Computed values

Task: estimate the r²SCAN with independent particles and HSE06's gap result for Lu4BiO4Br (Imma, #74) (gap: HSE06, wavelength: 589, thickness: 500).
Answer: polarization-dependent absorption edge shift 1.08 eV, abs. coeff. (589 nm) 9.32 per μm, photovoltaic efficiency limit for an absorber thickness of 500 nm 24.9 % and ε_∞ (IPA) 7.24

Task: estimate the r²SCAN+D4 result for PHF2 (Cm).
Answer: V/N 15.0 Å3/atom

Q: What does DFT-PBE give for C15 TmPt2?
A: The formation enthalpy is -1.10 eV atom⁻¹.

Task: estimate the r²SCAN+U result for BaNiO2 (P21/m).
Answer: maximum local magnetic moment 1.56 μ_B and net magnetization 0.35 T

Task: estimate the DFT-r2SCAN result for Ni2H (P4/nmm, #129).
Answer: maximum local magnetic moment 0.76 μ_B, net magnetization 0.40 T, absolute value of the spin polarization at E_F 65 % and energetic preference for ferromagnetism over the lowest-lying alternative ordering 5 meV per magnetic atom

Task: estimate the r²SCAN+rVV10 result for delafossite LaCuO2.
Answer: V/N 17.9 Å3/atom
Experimentally, LaCuO2 (R-3m) has a volume of 18.10 Å³/atom (diffraction).

Task: estimate the r²SCAN+U result for Sr2FeSiO6 (Fm-3m).
Answer: net magnetic moment μ 0.40 μB per atom

Q: What does G0W0@r²SCAN, before the exciton give for cesium phosphate (P21/m, #11)?
A: The one-shot GW bandgap before subtracting the exciton binding energy is 6.55 eV.